Simulation summary

Task: estimate the r²SCAN+rVV10 result for YAsO3 [No. 14].
Answer: volume 13.2 Å³/atom

Q: What does DFT-r2SCAN give for Hf8C4N3 [C2/m]?
A: The volume is 12.9 Å³/atom.

Q: What does DFT-r2SCAN give for Cu9Be4AuSi4B2S20 [No. 82]?
A: The volume is 16.2 Å³/atom.

Q: What does DFT-HSE06 give for SrLaNb2O3N3 [Pmc21]?
A: The volume is 13.3 Å³/atom.

Q: What does r²SCANh give for Sr2HfZrSe2S4 [P21/m]?
A: The volume is 23.8 Å³/atom.

Task: estimate the r²SCAN+rVV10 result for mercury sulfide [No. 62].
Answer: volume 24.4 Å³/atom
Measurements on HgS (F-43m) find a volume of 25.05 Å³/atom (diffraction).

Task: estimate the DFT-r2SCAN result for CuAuSiTe3 [P21].
Answer: volume 27.6 Å³/atom

Q: What does DFT-PBEsol give for RhO2 [I4/m]?
A: The volume is 12.8 Å³/atom.

Q: What does DFT-r2SCAN give for Ba3Pd2S [No. 65]?
A: The volume is 32.2 Å³/atom.

Task: estimate the r²SCAN+rVV10 result for Bi4SiTe7 [No. 164].
Answer: volume 33.1 Å³/atom

Task: estimate the r²SCAN+U result for RbNi2CoO6 [No. 12].
Answer: volume 13.5 Å³/atom

Q: What does DFT-r2SCAN give for Y3Ga4Se [No. 166]?
A: The volume is 21.6 Å³/atom.

Task: estimate the r²SCAN+U result for Cs4CoTiO6 [No. 38].
Answer: volume 23.0 Å³/atom

Task: estimate the r²SCAN+rVV10 result for (OF3)(PF6) [No. 146].
Answer: volume 12.6 Å³/atom

Q: What does DFT-HSE06 give for ThSnNSeI [No. 129]?
A: The volume is 30.4 Å³/atom.

Q: What does DFT-r2SCAN give for Be2WSiN4 [R3m]?
A: The volume is 8.7 Å³/atom.